Simulation summary

At the HSE06@PBE level, ZnSr<sub>2</sub>TeO<sub>6</sub> in C2/m, #12 shows a calculated lowest direct band-gap energy E<sub>dir</sub> of 3.370 eV. As measured, ZnSr2TeO6 (C2/m) has a band gap of 4.14 eV (powder, 298 K, diffuse reflectance).
At the PBEsol level, In<sub>4</sub>As<sub>3</sub>Sb in Pmm2, #25 shows an energy relative to the ordered I-42m structure of 0.854 meV per atom.
According to r²SCAN, FeLi<sub>2</sub>KO<sub>3</sub> in Cmcm, #63 has a max. atomic spin moment m<sub>s</sub> of 3.850 μB.
According to PBEsol, InSc<sub>4</sub>N<sub>5</sub> in R-3m, #166 has a conduction-band effective mass of 0.36 mₑ.